DFT-PBEsol predicts that Rb2Ga2Br5Cl (space group P1) has an average volume per atom of 35 Å³ per atom.
DFT-PBEsol predicts that CsPbTlCl6 (space group P312) (+2% biaxial strain in the (11-20) plane) has an average volume per atom of 38 Å³ per atom.
DFT-PBEsol gives Ti2Mo2C3 (space group C2/m) an average volume per atom of 11 Å³ per atom.
PET-OMAD-S+D3(BJ) (machine-learned potential) gives Li2HfI6 (space group P-31m) an average volume per atom of 30 Å³ per atom.
DFT-PBEsol gives L12 FeCu3 (remark: not the ground state) an average volume per atom of 11 Å³ per atom.
DFT-r2SCAN predicts that AgSn3 (space group P4/mmm) has an average volume per atom of 25 Å³ per atom.
revTPSS gives HfZnAl2 (space group P4/mmm) an average volume per atom of 16 Å³ per atom.
PET-OMat-S (machine-learned potential) predicts that full-Heusler MnIr2Al has an average volume per atom of 14 Å³ per atom.
PET-OMAD-S (machine-learned potential) gives In2Al4P3As3 (space group P3m1) (+1% biaxial strain in the (0001) plane) an average volume per atom of 24 Å³ per atom.
DFT-HSE06 gives CsAgH2I4 (space group I422) an average volume per atom of 36 Å³ per atom.
HSE06+D3(BJ) gives ZrTiTe4 (space group C2/m) an average volume per atom of 26 Å³ per atom.
DFT-r2SCAN gives B2PAs (space group I-42d) (-1.5% uniaxial strain along [110]) an average volume per atom of 12 Å³ per atom.
PET-OMat-S (machine-learned potential) gives Cd4HgSe5 (space group R3m) (at 8 GPa) an average volume per atom of 26 Å³ per atom.
optB88-vdW predicts that beta-hafnium nitride chloride (remark: doubtful: it relaxed to a cell whose proportions differ from the given one's by over 8%) has an average volume per atom of 17 Å³ per atom.
WC gives LiAlC (space group F-43m) an average volume per atom of 10 Å³ per atom.
DFT-r2SCAN predicts that LaAgMgIn4 (space group P4/mmm) has an average volume per atom of 25 Å³ per atom.
DFT-PBEsol gives Ga4Sb3As (space group Cm) an average volume per atom of 27 Å³ per atom.
DFT-r2SCAN gives NaLuO2 (space group P6_3/mmc) an average volume per atom of 13 Å³ per atom.
DFT-HSE06 gives NbGa (space group Cmcm) (-1.5% biaxial strain in the (010) plane) an average volume per atom of 16 Å³ per atom.
DFT-PBEsol gives Zr8Co2NiPt (space group P422) an average volume per atom of 18 Å³ per atom.
DFT-PBEsol predicts that Ca2CdSe3 (space group Immm) has an average volume per atom of 26 Å³ per atom.
PET-MAD-S 1.6 (machine-learned potential) gives Ir3Ga (space group Cmmm) an average volume per atom of 14 Å³ per atom.
DFT-r2SCAN gives LaAu5 (space group P6/mmm) an average volume per atom of 21 Å³ per atom.
PET-OMat-S (machine-learned potential) gives Rb2CaThO4 (space group P2/m) an average volume per atom of 19 Å³ per atom.
rSCAN predicts that PbAsO2I (space group Cmcm) has an average volume per atom of 21 Å³ per atom.
BEEF-vdW predicts that ScAl2N3 (space group I-4m2) has an average volume per atom of 12 Å³ per atom.
DFT-PBEsol gives Ga2SeTe2 (space group Imm2) an average volume per atom of 29 Å³ per atom.
DFT-PBEsol predicts that HfW2C2 (space group R-3m) has an average volume per atom of 12 Å³ per atom.
DFT-HSE06 gives CrMoSi3C5 (space group R3m) an average volume per atom of 11 Å³ per atom.
DFT-PBEsol gives MgO (space group I4/m) an average volume per atom of 14 Å³ per atom. When MgO (Fm-3m) is measured, the volume is 9.28 Å³/atom (77 K, diffraction).
MACE-MPA-0 (machine-learned potential) predicts that Hf2Ti2GeSi (space group P4mm) has an average volume per atom of 17 Å³ per atom.
TM gives In2AlP2As (space group P3m1) (-1.5% biaxial strain in the (0001) plane) an average volume per atom of 24 Å³ per atom.